In experiments on YAs (Fm-3m), a = 5.786 Å (NaCl type) and the density is 5.59 g/cm³ (298 K).
Task: estimate the PBE result for rock-salt YAs (Fm-3m).
Answer: lattice parameter a 5.826 Å, calculated density 5.502 g cm⁻³ and mean NN distance 2.913 Å

As measured, ScAlO3 (perovskite, Pnma) at ambient pressure has a density of 4.28 g/cm³.
Q: What does PBEsol give for tetragonal scandium aluminate (#140) (at 16 gigapascals)?
A: The lattice parameter a is 4.964 Å, the lattice parameter c is 7.086 Å, the calculated density is 4.563 g cm⁻³, the mean NN distance is 1.873 Å, the min. Al–1NN distance is 1.772 Å and the maximum distance from Al to its first-shell neighbors is 1.835 Å.

Task: estimate the PBE+D3(BJ) result for Bi4Te2Se (R-3m) (-0.8% uniaxial strain along [1-100]).
Answer: lattice parameter a 4.363 Å, lattice parameter c 41.04 Å, calculated density 8.574 g cm⁻³, mean NN distance 3.061 Å, min. Bi–1NN distance 3.041 Å and maximum distance from Bi to its first-shell neighbors 3.090 Å

Task: estimate the PBEsol result for Fe3CoPd4Ni4 (Pmm2).
Answer: lattice parameter a 3.623 Å, lattice constant b 3.632 Å, lattice parameter c 11.10 Å, calculated density 10.09 g cm⁻³, mean NN distance 2.551 Å and min. Co–1NN distance 2.547 Å

Task: estimate the PBE result for Au2PbPSb (Amm2).
Answer: lattice parameter a 12.09 Å, lattice constant b 3.616 Å, lattice parameter c 12.18 Å, calculated density 9.401 g cm⁻³, mean NN distance 2.524 Å and min. Sb–1NN distance 2.528 Å

Q: What does PBE give for a two-dimensional crystal of ZrSnSe$_{4}$ (uniaxial strain ε$_{yy}$ = +1.2%, y in-plane and ⊥ shortest lattice vector)?
A: The lattice parameter a is 3.776 Å, the lattice constant b is 6.857 Å, the mean NN distance is 2.714 Å, the thickness excluding van der Waals radii is 3.192 Å, the min. Sn–1NN distance is 2.725 Å and the maximum distance from Sn to its first-shell neighbors is 2.831 Å.

Measurements on Ca3NAs (Pnma) find a = 6.725, b = 9.54, c = 6.73 Å (diffraction, on the paper's own axes).
Task: estimate the PBEsol result for orthorhombic Ca$_{3}$NAs (+1% equibiaxial strain in (010)).
Answer: lattice parameter a 6.712 Å, lattice constant b 9.398 Å, lattice parameter c 6.712 Å, calculated density 3.281 g cm⁻³, mean NN distance 2.517 Å and min. Ca–1NN distance 2.366 Å

As measured, Zn2SiO4 (I-42d) has a = 7.007, c = 6.464 Å (diffraction structure refinement). As measured, Zn2SiO4 (willemite, R-3) has a density of 4 g/cm³ (specific gravity).
Q: What does r2SCAN give for Zn2SiO4 (I-42d)?
A: The lattice parameter a is 7.025 Å, the lattice parameter c is 6.449 Å, the calculated density is 4.650 g cm⁻³, the mean NN distance is 1.732 Å, the min. Si–1NN distance is 1.639 Å and the maximum distance from Si to its first-shell neighbors is 1.639 Å.

Task: estimate the PBE result for a two-dimensional crystal of TiZrPTe$_{2}$.
Answer: lattice parameter a 3.740 Å, lattice constant b 6.498 Å, mean NN distance 2.669 Å and thickness excluding van der Waals radii 6.602 Å

Experiment gives TiNi (phase not stated) at ambient pressure a density of 6.45 g/cm³ (near-equiatomic alloy).
Q: What does PBEsol give for tetragonal nitinol (#129) (at 7.5 gigapascals)?
A: The lattice parameter a is 3.009 Å, the lattice parameter c is 5.542 Å, the calculated density is 7.051 g cm⁻³ and the mean NN distance is 2.445 Å.

When SiO2 (C2221) is measured, a = 5.034, b = 8.755, c = 8.212 Å (diffraction, on the paper's own axes). When unstrained SiO2 (α-tridymite, C2221) is measured, the density is 2.26 g/cm³ (natural mineral).
Q: What does r2SCAN give for SiO2 (C2221) (+1% uniaxial strain along [001])?
A: The lattice parameter a is 4.961 Å, the lattice constant b is 8.817 Å, the lattice parameter c is 8.288 Å, the calculated density is 2.201 g cm⁻³, the mean NN distance is 1.608 Å and the min. O–1NN distance is 1.604 Å.

Q: What does PBE give for trigonal V$_{2}$STe$_{2}$ (#156)?
A: The lattice parameter a is 3.818 Å, the lattice parameter c is 8.856 Å, the calculated density is 5.781 g cm⁻³, the mean NN distance is 2.523 Å, the min. V–1NN distance is 2.204 Å and the maximum distance from V to its first-shell neighbors is 2.735 Å.

Measurements on NiCO3 (R-3c) find a = 4.598, c = 14.723 Å (calcite type, 299 K, X-ray diffraction) and a density of 4.39 g/cm³ (298 K).
Task: estimate the PBE result for rhombohedral nickel carbonate (#167) (remark: not the ground state).
Answer: lattice parameter a 4.635 Å, lattice parameter c 14.86 Å, calculated density 4.277 g cm⁻³ and mean NN distance 1.454 Å

Task: estimate the r2SCAN result for InSc3O6 (Pm) (at 8 GPa).
Answer: lattice parameter a 5.893 Å, lattice constant b 3.410 Å, lattice parameter c 6.326 Å, calculated density 4.752 g cm⁻³, mean NN distance 2.035 Å and min. O–1NN distance 1.958 Å

Task: estimate the LDA result for monoclinic Ge$_{3}$Si$_{7}$ (#8).
Answer: lattice parameter a 12.80 Å, lattice constant b 3.865 Å, lattice parameter c 9.451 Å, calculated density 3.383 g cm⁻³, mean NN distance 2.348 Å and lattice angle β of the conventional cell 119.5 deg

Q: What does PBEsol give for 2H-CuInO2 (P63/mmc)?
A: The lattice parameter a is 3.296 Å, the lattice parameter c is 11.51 Å, the calculated density is 6.451 g cm⁻³ and the mean NN distance is 1.911 Å.

Task: estimate the r2SCAN result for orthorhombic Pb$_{2}$ZrHfO$_{6}$ (#25) (+1% equibiaxial strain in (001)).
Answer: lattice parameter a 4.165 Å, lattice constant b 8.335 Å, lattice parameter c 4.189 Å, calculated density 8.906 g cm⁻³, mean NN distance 2.143 Å and min. Zr–1NN distance 1.982 Å

Task: estimate the PBE+D3(BJ) result for MoPtS4 (P-3m1) (-1% uniaxial strain along [0001]).
Answer: lattice parameter a 3.242 Å, lattice parameter c 22.90 Å, calculated density 6.682 g cm⁻³, mean NN distance 2.420 Å, min. Pt–1NN distance 2.405 Å and maximum distance from Pt to its first-shell neighbors 2.448 Å

Measurements on unstrained YCu5 (P6/mmm) find a = 4.984, c = 4.117 Å (diffraction).
Task: estimate the r2SCAN result for CaCu5-type YCu5 (P6/mmm) (-1% biaxial strain in the (0001) plane).
Answer: lattice parameter a 4.958 Å, lattice parameter c 4.064 Å, calculated density 7.804 g cm⁻³, mean NN distance 2.545 Å, min. Y–1NN distance 2.863 Å and maximum distance from Y to its first-shell neighbors 3.205 Å

Task: estimate the PBEsol result for orthorhombic Ga$_{4}$PAs$_{2}$Sb (#25).
Answer: lattice parameter a 4.041 Å, lattice constant b 8.096 Å, lattice parameter c 5.702 Å, calculated density 5.177 g cm⁻³ and mean NN distance 2.429 Å

Q: What does PBEsol give for tetragonal MnFe$_{2}$Pd$_{2}$Ni$_{7}$ (#99)?
A: The lattice parameter a is 3.598 Å, the lattice parameter c is 10.65 Å, the calculated density is 9.520 g cm⁻³, the mean NN distance is 2.488 Å, the min. Fe–1NN distance is 2.438 Å and the maximum distance from Fe to its first-shell neighbors is 2.576 Å.

Experimentally, LiRh (P-6m2) has a = 2.649, c = 4.359 Å (LiRh type).
Q: What does PBEsol give for hexagonal LiRh (#187)?
A: The lattice parameter a is 2.636 Å, the lattice parameter c is 4.355 Å, the calculated density is 6.963 g cm⁻³, the mean NN distance is 2.636 Å, the min. Rh–1NN distance is 2.636 Å and the maximum distance from Rh to its first-shell neighbors is 2.656 Å.

Q: What does PBEsol give for orthorhombic V$_{4}$Co$_{4}$N (#44) (ε_[010] = -1%, uniaxial)?
A: The lattice parameter a is 5.723 Å, the lattice constant b is 6.242 Å, the lattice parameter c is 5.413 Å, the calculated density is 7.789 g cm⁻³, the mean NN distance is 2.008 Å and the min. N–1NN distance is 1.836 Å.

Q: What does PBEsol give for ZrWAl6 (C2/m)?
A: The lattice parameter a is 9.396 Å, the lattice constant b is 3.844 Å, the lattice parameter c is 7.700 Å, the calculated density is 5.708 g cm⁻³, the mean NN distance is 2.699 Å and the lattice angle β of the conventional cell is 113.9 deg.